Calculated properties

Si₇C₄Ge₃ (R3m, no. 160), pressure: 6 GPa / rev-vdW-DF2 / density of states N(E) averaged over approximately E_F ± 0.4 eV: 0.237 states/eV per atom
Li₃RuNi₃O₈ (R3̄m, no. 166) / r2SCAN+rVV10 / density of states N(E) averaged over approximately E_F ± 0.4 eV: 0.456 states/eV per atom / DOS spin polarization near E_F: 24.60 % / largest single-site spin moment (m_max): 1.203 μ_B
CoNi3Si4 (Pmc21), +0.8% biaxial strain in the (001) plane / GGA-PBEsol / density of states N(E) averaged over approximately E_F ± 0.4 eV: 0.301 states/eV per atom / strain energy E_s: 1.346 meV atom⁻¹ / avg. in-plane stress (+ = tension): 2.015 GPa
molybdenum diboride (P6₃/mmc, no. 194), pressure: 8 GPa / PW91 / density of states N(E) averaged over approximately E_F ± 0.4 eV: 0.287 states/eV per atom
Hf3TiNb2N6 (P-3m1), +1.5% biaxial strain in the (0001) plane, other dimensions held / GGA-PBEsol / density of states N(E) averaged over approximately E_F ± 0.4 eV: 0.372 states/eV per atom / strain energy E_s: 9.741 meV atom⁻¹ / avg. in-plane stress (+ = tension): 9.610 GPa
NdGa₃ (Pm3̄m, no. 221), biaxially strained by -1.6% in the (001) plane / GGA-PBEsol / density of states N(E) averaged over approximately E_F ± 0.4 eV: 1.592 states/eV per atom / strain energy E_s: 4.878 meV atom⁻¹ / avg. in-plane stress (+ = tension): -2.704 GPa
Hf₈C₃N₃ (C2/m, no. 12) / LDA (VWN) / density of states N(E) averaged over approximately E_F ± 0.4 eV: 0.448 states/eV per atom
HfVSe₄ (Pc, no. 7), biaxially strained by -0.75% in the (001) plane / DFT-LDA / density of states N(E) averaged over approximately E_F ± 0.4 eV: 0.450 states/eV per atom / DOS spin polarization near E_F: 68.75 % / largest single-site spin moment (m_max): 1.355 μ_B
Ta₅TiC₆ (C2/m, no. 12), biaxially strained by +1.2% in the (001) plane / GGA-PBE / density of states N(E) averaged over approximately E_F ± 0.4 eV: 0.310 states/eV per atom
osmium diselenide (Pa3̄, no. 205) / GGA-PBE / density of states N(E) averaged over approximately E_F ± 0.4 eV: 0.083 states/eV per atom
HfZrAs₂P₂ (Pm, no. 6), uniaxial strain ε = +2.4% along [100] / GGA-PBE / density of states N(E) averaged over approximately E_F ± 0.4 eV: 0.163 states/eV per atom / strain energy E_s: 5.353 meV atom⁻¹ / stress along the uniaxial loading direction (positive for tension): 4.028 GPa
LiAg₃Rh₂O₆ (C2/m, no. 12) / GGA-PBE / density of states N(E) averaged over approximately E_F ± 0.4 eV: 0.493 states/eV per atom / DOS spin polarization near E_F: -40.67 % / largest single-site spin moment (m_max): 0.554 μ_B
PtNi5 (Cmmm), spins alternating (100) planes / GGA-PBE (remark: doubtful: the run may have ended in a false, metastable or unconverged electronic or spin state) / density of states N(E) averaged over approximately E_F ± 0.4 eV: 1.879 states/eV per atom / largest single-site spin moment (m_max): 0.617 μ_B / total energy relative to the FM-initialised calculation: 48.11 meV per Ni atom
In2NSb (P3m1) / r²SCAN (remark: doubtful) / density of states N(E) averaged over approximately E_F ± 0.4 eV: 0.265 states/eV per atom
TiVO₄ (P2₁/c, no. 14), biaxially strained by +1.5% in the (001) plane / r²SCAN (remark: doubtful) / density of states N(E) averaged over approximately E_F ± 0.4 eV: 0.344 states/eV per atom / DOS spin polarization near E_F: 97.61 %
TaNb₃S₈ (P2/m, no. 10) / GGA-PBE / density of states N(E) averaged over approximately E_F ± 0.4 eV: 0.558 states/eV per atom
Hf₂Zr₃VN₆ (C2, no. 5), uniaxial strain ∥ [010]: +3%, transverse dimensions constant / GGA-PBEsol / density of states N(E) averaged over approximately E_F ± 0.4 eV: 0.383 states/eV per atom / strain energy E_s: 13.16 meV atom⁻¹ / stress along the uniaxial loading direction (positive for tension): 12.18 GPa
RuCoNi₂Si₈ (R3̄m, no. 166), +3.6% biaxial strain in (112̄0), no Poisson relaxation / GGA-PBE / density of states N(E) averaged over approximately E_F ± 0.4 eV: 0.324 states/eV per atom / strain energy E_s: 34.73 meV atom⁻¹ / avg. in-plane stress (+ = tension): 10.48 GPa
Fe2IrPd (P4/mmm), -0.8% biaxial strain in the (001) plane / GGA-PBE (remark: doubtful: the average over energy may be far from the value at the Fermi level itself, and can even change the other way) / density of states N(E) averaged over approximately E_F ± 0.4 eV: 0.822 states/eV per atom
Cu₂NiSe₃ (P6̄m2, no. 187), pressure: 1.5 GPa / GGA-PBE / density of states N(E) averaged over approximately E_F ± 0.4 eV: 0.653 states/eV per atom / DOS spin polarization near E_F: -13.98 % / largest single-site spin moment (m_max): 0.392 μ_B
iron(II) selenate (Cmcm, no. 63) / r²SCAN (remark: not the ground state) / density of states N(E) averaged over approximately E_F ± 0.4 eV: 0.209 states/eV per atom / DOS spin polarization near E_F: 57.49 % / largest single-site spin moment (m_max): 3.259 μ_B
TaW2MoS8 (P-6m2), -1% biaxial strain in the (0001) plane / DFT-LDA / density of states N(E) averaged over approximately E_F ± 0.4 eV: 0.176 states/eV per atom
W₅HfCN₅ (P3m1, no. 156), constrained to the Ti₅HfCN₅ lattice / GGA-PBE / density of states N(E) averaged over approximately E_F ± 0.4 eV: 0.453 states/eV per atom
VSnSe₄ (P2/m, no. 10), uniaxial strain ε = -3% along [010] / rVV10 / density of states N(E) averaged over approximately E_F ± 0.4 eV: 0.549 states/eV per atom / largest single-site spin moment (m_max): 0.917 μ_B / stress along the uniaxial loading direction (positive for tension): -2.141 GPa
chromium diboride (P6₃/mmc, no. 194) / GGA-PBEsol / density of states N(E) averaged over approximately E_F ± 0.4 eV: 0.381 states/eV per atom / shear modulus (VRH average): 249.2 GPa / Young's modulus (Voigt–Reuss–Hill average): 585.6 GPa / stiffness matrix element C11: 611.2 GPa / stiffness matrix element C12: 135.3 GPa / stiffness matrix element C13: 128.2 GPa; vs experiment: CrB2 (P6/mmm): shear modulus = 175 GPa (single crystal, 300 K, rectangular parallelepiped resonance), Young's modulus = 540 GPa
molybdenum ditelluride (Pa3̄, no. 205) / rev-vdW-DF2 / density of states N(E) averaged over approximately E_F ± 0.4 eV: 0.682 states/eV per atom / DOS spin polarization near E_F: -42.64 % / largest single-site spin moment (m_max): 1.735 μ_B / ΔE (vs. P21/m phase): 359.1 meV atom⁻¹
IrPtCu₉Al (Imm2, no. 44), biaxially strained by -1.5% in the (001) plane / DFT-LDA / density of states N(E) averaged over approximately E_F ± 0.4 eV: 0.383 states/eV per atom / strain energy E_s: 2.454 meV atom⁻¹ / avg. in-plane stress (+ = tension): -2.255 GPa
IrNiSi₄ (C2/m, no. 12) / GGA-PBE / density of states N(E) averaged over approximately E_F ± 0.4 eV: 0.217 states/eV per atom
CoInNi (P3m1, no. 156) / vdW-DF-cx / density of states N(E) averaged over approximately E_F ± 0.4 eV: 1.256 states/eV per atom / largest single-site spin moment (m_max): 1.496 μ_B
Au₂CuIn₃Sn₆ (Cm, no. 8) / vdW-DF-cx / density of states N(E) averaged over approximately E_F ± 0.4 eV: 0.430 states/eV per atom
CaMg9Co2 (P6/mmm) / GGA-PBE / density of states N(E) averaged over approximately E_F ± 0.4 eV: 0.764 states/eV per atom
TaNbC (P3m1), P3m1 order with 17% unlike pairs / r²SCAN / density of states N(E) averaged over approximately E_F ± 0.4 eV: 0.305 states/eV per atom / energy per atom referenced to the P3m1-ordered phase with 33% unlike pairs: 1.154 meV atom⁻¹